First-principles data

1. InGaSe2 (space group P63mc), sheet, 1 layer: HSE06@PBE calculated band gap E<sub>g</sub> 2.3 eV
2. ordered Hf<sub>0.5</sub>Zr<sub>0.5</sub>Cl<sub>4</sub> (space group P2): HSEsol calculated band gap E<sub>g</sub> 4.8 eV
3. Ge1 Si5 Ti2 W1 (space group C2): LAK calculated band gap E<sub>g</sub> 0.0 eV
4. (0 0 1)-oriented O3 Sn1 Zn1 surface (space group C2/m), d<sub>slab</sub> = 12.0 Å: HSE06@PBE calculated band gap E<sub>g</sub> 3.0 eV; vs experiment: bulk O3 Sn1 Zn1 (R-3): optical gap 3.7 eV (at an unstated temperature, by optical absorption)
5. O2 Pb1 Sn1 (space group P4mm), atomically thin sheet, thickness of 2 layers: rev-vdW-DF2 calculated band gap E<sub>g</sub> 1.1 eV
6. ordered Hf<sub>0.5</sub>Ti<sub>0.5</sub>NBr<sub>0.5</sub>Cl<sub>0.5</sub> (space group Pm): DFT-HSE06 calculated band gap E<sub>g</sub> 2.2 eV
7. ZnZrO3 (space group R3c): DFT-PBE calculated band gap E<sub>g</sub> 3.8 eV
8. Ge2 Si4 Ta3 (space group C222): WC calculated band gap E<sub>g</sub> 0.0 eV
9. Al1 Ga1 O3 (space group Cc): HSE06@PBE calculated band gap E<sub>g</sub> 5.2 eV; vs experiment: Al1 Ga1 O3 (alloy, R-3c): band gap 6.45 eV (film, XPS energy-loss onset)
10. rock-salt GaN (space group Fm-3m): DFT-HSE06 calculated band gap E<sub>g</sub> 1.9 eV; vs experiment: GaN (2H, P63mc): band gap 3.4 eV
11. (1 1 0)-oriented rock-salt LiI surface, d<sub>slab</sub> = 4.3 Å: PBEsol+D3 calculated band gap E<sub>g</sub> 4.0 eV; vs experiment: bulk LiI (rock salt, Fm-3m): band gap 6.1 eV (mostly low-temperature values)
12. (11-20)-oriented Al1 Ge1 Sr1 surface (space group P-6m2), d<sub>slab</sub> = 4.3 Å: DFT-PBE calculated band gap E<sub>g</sub> 0.0 eV; vs experiment: bulk Al1 Ge1 Sr1 (P-6m2): band gap 0 eV (a metal, no gap)
13. Au1 Ga1 S2 (space group R3m), atomically thin sheet, thickness of 2 layers: revPBE+D3(BJ) calculated band gap E<sub>g</sub> 0.0 eV
14. (1 1 0)-oriented zinc-blende InP surface (space group F-43m), d<sub>slab</sub> = 8.4 Å: DFT-r2SCAN calculated band gap E<sub>g</sub> 1.6 eV; vs experiment: bulk InP (zinc blende, F-43m): band gap 1.34 eV (300 K)
15. (11-20)-oriented ordered Cd<sub>0.5</sub>Zn<sub>0.5</sub>S<sub>0.5</sub>Se<sub>0.5</sub> surface (space group R3m), d<sub>slab</sub> = 6.1 Å: DFT-PBEsol calculated band gap E<sub>g</sub> 1.8 eV; vs experiment: Cd0.5Zn0.5S0.5Se0.5 (wurtzite, P63mc): band gap 2.43 eV (film, 300 K, optical transmission)
16. As2 In3 P1 (space group P3m1): DFT-PBEsol calculated band gap E<sub>g</sub> 0.0 eV; vs experiment: As2 In3 P1 (alloy, F-43m): band gap 0.7 eV (0 K, transmission edge and photoluminescence)
17. ordered Sn<sub>1.5</sub>Ge<sub>1.5</sub>N<sub>4</sub> (space group P-6): PBE0 calculated band gap E<sub>g</sub> 2.8 eV
18. (1 0 0)-oriented ordered In<sub>0.6</sub>Ga<sub>0.4</sub>Sb surface (space group C2), d<sub>slab</sub> = 20.1 Å: DFT-PBE calculated band gap E<sub>g</sub> 0.6 eV
19. (0 0 1)-oriented As1 Cd1 surface (space group Pbca), d<sub>slab</sub> = 12.2 Å: PBE+D4 calculated band gap E<sub>g</sub> 0.4 eV
20. KNaGeF6 (space group F-43m), (110) surface, 11.7 Å film: HSE06@PBE calculated band gap E<sub>g</sub> 7.6 eV
21. (11-20)-oriented Al1 As1 Ga1 N1 surface (space group R3m), d<sub>slab</sub> = 3.5 Å: PW91 calculated band gap E<sub>g</sub> 2.2 eV
22. (1 1 0)-oriented zinc-blende AlP surface (space group F-43m), d<sub>slab</sub> = 13.6 Å: HSE06@PBE calculated band gap E<sub>g</sub> 1.8 eV; vs experiment: bulk AlP (F-43m): band gap 2.45 eV (300 K, indirect absorption edge)
23. (10-10)-oriented H3 Li2 Na1 surface (space group P-3m1), d<sub>slab</sub> = 7.9 Å: HSE06@PBE calculated band gap E<sub>g</sub> 3.0 eV
24. Al1 Au2 Mn1 (space group Fm-3m): PW91 calculated band gap E<sub>g</sub> 0.0 eV
25. (0 0 1)-oriented Mg1 O5 Zr2 surface (space group Cmcm), d<sub>slab</sub> = 5.2 Å: HSE06@PBE calculated band gap E<sub>g</sub> 5.1 eV
26. (1 0 1)-oriented tetragonal GeO<sub>2</sub> surface, d<sub>slab</sub> = 4.8 Å: DFT-r2SCAN calculated band gap E<sub>g</sub> 4.2 eV; vs experiment: bulk GeO2 (rutile, P42/mnm): band gap 4.68 eV
27. (10-10)-oriented Ni1 Pd1 surface (space group R-3m), d<sub>slab</sub> = 3.8 Å: PW91 calculated band gap E<sub>g</sub> 0.0 eV
28. Cs2 F6 Si1 (space group Fm-3m): DFT-PBEsol calculated band gap E<sub>g</sub> 7.2 eV
29. SnZnSSe (space group R3m): HSE06@PBE calculated band gap E<sub>g</sub> 1.4 eV
30. wurtzite ZnO (space group P63mc): PBE0@PBE calculated band gap E<sub>g</sub> 3.2 eV; vs experiment: band gap 3.4 eV (298 K)
31. (0 1 0)-oriented alpha′-Ga<sub>2</sub>S<sub>3</sub> surface (space group Cc), d<sub>slab</sub> = 12.8 Å: DFT-PBE calculated band gap E<sub>g</sub> 1.8 eV; vs experiment: bulk Ga2S3 (Cc): band gap 3.4 eV
32. (1 0 0)-oriented Al6 In1 surface (space group C2/m), d<sub>slab</sub> = 9.4 Å: DFT-PBEsol calculated band gap E<sub>g</sub> 0.0 eV